First-principles data

Formula; Symmetry; System; Functional; Remark; Result; experimental value
Na2SrGeS4; I-42m, no. 121; uniaxial ε_[001] = +3%, ε⊥ = 0; BLYP+D3; -; calculated smallest direct gap 2.553 eV; unstrained Na2SrGeS4 (R3c): band gap = 3.8 eV (powder, optical absorption edge)
Hf3S4Se2; P3m1, no. 156; -; PET-MAD-S 1.6+D3(BJ) (machine-learned potential); -; volume 23 Å³ per atom; -
KNbO3; Pm-3m; +0.75% shear strain between [001] and [110]; DFT-PBEsol; -; "energy relative to the unstrained cell 0.216 meV/atom; shear stress 0.709 GPa"; -
AlBNP; P3m1, no. 156; -; PET-MAD-S 1.6+D3(BJ) (machine-learned potential); -; "elastic constant C44 85.88 GPa; Poisson's ratio (Hill average) 0.206; longitudinal speed of sound in a polycrystal 10.36 km/s; transverse speed of sound in a polycrystal 6.301 km/s; elastic Debye temperature 922.2 K"; -
GaB2N2P; P3m1, no. 156; -; GW (G0W0@PBE); -; calculated smallest direct gap 1.919 eV; -
HfTaNi6; P-6m2, no. 187; (11-20)-plane biaxial strain: -1%; DFT-PBEsol; -; "lattice constant a 5.103 Å; lattice constant c 4.208 Å; density 12.34 g/cm³; mean distance to the nearest neighbour 2.479 Å; shortest distance from Ta to its first shell of neighbours 2.552 Å; longest distance from Ta to its first shell of neighbours 2.598 Å"; -
ZrNbN2; P4/mmm, no. 123; (001)-plane biaxial strain: -4.5%; DFT-PBEsol; -; volume 10 Å³ per atom; -
ordered In0.5Ga0.5P; Pmn2_1, no. 31; (001)-plane biaxial strain: -1.5%; HSE06@PBE; -; calculated smallest direct gap 1.601 eV; unstrained In0.5Ga0.5P (alloy, F-43m): band gap = 1.9 eV (298 K, direct, random alloy (disordered Ga/In))
CuSbSe2; P4mm; -; r2SCAN+rVV10; -; "density of states within about 0.2 eV of the Fermi level 0.223 states/eV per atom; mean Fermi velocity 9.527 10⁵ m/s"; -
Li6PbO5; I4mm; -; MACE-MPA-0 (machine-learned potential); -; lowest optical phonon at the zone centre (negative if imaginary) -168.3 cm⁻¹; -
ordered TiNiGe0.5Si0.5; P2_1/m, no. 11; +1% biaxial strain in (010), no Poisson relaxation; DFT (LDA); -; "energy relative to the unstrained cell 3.465 meV/atom; mean in-plane stress, positive in tension 4.228 GPa"; -
ordered Sr0.5Ba0.5Ag2O2; C2, no. 5; -; HSE06@PBE; -; calculated smallest direct gap 2.675 eV; -
Fe7Pt8Ni; Cmmm, no. 65; -; DFT-PBEsol; -; "density of states within about 0.4 eV of the Fermi level 0.876 states/eV per atom; spin polarisation near the Fermi level -32.98 %; largest spin moment on one atom 2.901 μB"; -
In2AlN2As; Pm, no. 6; (010)-plane biaxial strain: +0.8%; DFT-PBEsol; -; "longest distance from N to its first shell of neighbours 2.465 Å; strain normal to the (010) plane -0.729 %"; -
β-ZrNI; -; -; rev-vdW-DF2; -; hole mass (harmonic mean over directions) 0.669 m_e; -
NbAs; I4_1md, no. 109; -; DFT-PBE; without LO-TO splitting; top optical phonon 257 cm⁻¹; highest zone-centre phonon = 275 cm⁻¹ (body-centred tetragonal, non-centrosymmetric (C4v), single crystal, 300 K, Raman spectroscopy)
TiCo; P4/nmm, no. 129; -; PET-OMat-S (machine-learned potential); -; energy of formation -0.2 eV per atom; TiCo (Pm-3m): formation enthalpy = -82.6 kJ/mol (298 K, direct synthesis calorimetry)
ZrSSe; -; 2D form; GFN1-xTB (tight binding); -; mean in-plane Young's modulus of the sheet 45.15 N/m; -
TiSnSi2O8; Immm, no. 71; -; DFT-PBEsol; -; "density 5.089 g/cm³; mean distance to the nearest neighbour 1.833 Å; lattice constant a 5.723 Å; lattice constant b 6.280 Å; lattice constant c 6.369 Å; mean distance from the Ti site to its 6 nearest neighbours 1.953 Å"; -
ordered PdSe1.5S0.5; Pc, no. 7; 1 GPa; rev-vdW-DF2; -; "lattice constant a 5.881 Å; lattice constant b 7.042 Å; lattice constant c 5.807 Å; density 6.654 g/cm³; mean distance to the nearest neighbour 2.360 Å; shortest distance from S to its first shell of neighbours 2.282 Å"; -
ThZnSe3; Cmcm, no. 63; -; SevenNet-l3i5 (machine-learned potential); -; volume 24 Å³ per atom; -
GeO2; P4_32_12, no. 96; -; DFT-PBE; -; "density 3.671 g/cm³; mean distance to the nearest neighbour 1.765 Å; lattice constant a 5.092 Å; lattice constant c 7.300 Å; mean distance from the Ge site to its 4 nearest neighbours 1.767 Å"; "a = 4.99, c = 7.06 Å (α-cristobalite type); GeO2 (phase not stated): density = 4.25 g/cm³"
ordered Mg0.5Cd0.25Zn0.25O; P4/mmm, no. 123; (100)-plane biaxial strain: -1%; PW91; -; lowest optical phonon at the zone centre (negative if imaginary) 108.6 cm⁻¹; -
ordered Sc0.5Al0.5N; R-3m, no. 166; -; DFT-PBEsol; -; calculated smallest direct gap 1.443 eV; -